{"formula": "petzite Ag3AuTe2", "xc": "r²SCAN", "cell volume per atom [Å³/atom]": 23.9, "experiment": "volume = 23.37 Å³/atom (diffraction)"}
{"formula": "TmCoSi2 (thulium cobalt silicide)", "sg": "Cmcm, orthorhombic", "xc": "r²SCAN", "cell volume per atom [Å³/atom]": 15.6}
{"formula": "Pr-Pt-In compound Pr2Pt2In", "sg": "P4/mbm, tetragonal", "xc": "GGA-PBEsol", "cell volume per atom [Å³/atom]": 23.5}
{"formula": "Be2Ge2Sb3P", "sg": "C2", "xc": "r²SCAN", "cell volume per atom [Å³/atom]": 23.2}
{"formula": "Pd-In-Al compound Pd2InAl", "sg": "P4/mmm, tetragonal", "xc": "r²SCAN", "cell volume per atom [Å³/atom]": 15.8}
{"formula": "Fe6BP", "sg": "C2, monoclinic", "xc": "r²SCAN", "cell volume per atom [Å³/atom]": 10.7}
{"formula": "cobalt digermanide (CoGe2)", "sg": "Cmce, orthorhombic", "xc": "GGA-PBEsol", "cell volume per atom [Å³/atom]": 14.0}
{"formula": "Rb2PbO2 (rubidium lead oxide)", "sg": "P-1, triclinic", "xc": "r²SCAN+rVV10", "cell volume per atom [Å³/atom]": 24.5}
{"formula": "triclinic ruthenium tetraphosphide", "xc": "r²SCAN", "cell volume per atom [Å³/atom]": 15.6, "experiment": "volume = 15.44 Å³/atom (diffraction)"}
{"formula": "YCoSi2 (yttrium cobalt silicide)", "sg": "Cmcm, orthorhombic", "xc": "r²SCAN", "cell volume per atom [Å³/atom]": 16.1}
{"formula": "Tm5Zn2Te2 (thulium zinc telluride)", "sg": "Cmce, orthorhombic", "xc": "r²SCAN+rVV10", "cell volume per atom [Å³/atom]": 25.1}
{"formula": "Ba3MgO (barium magnesium oxide)", "sg": "Pm-3m, cubic", "xc": "r²SCAN", "cell volume per atom [Å³/atom]": 35.1}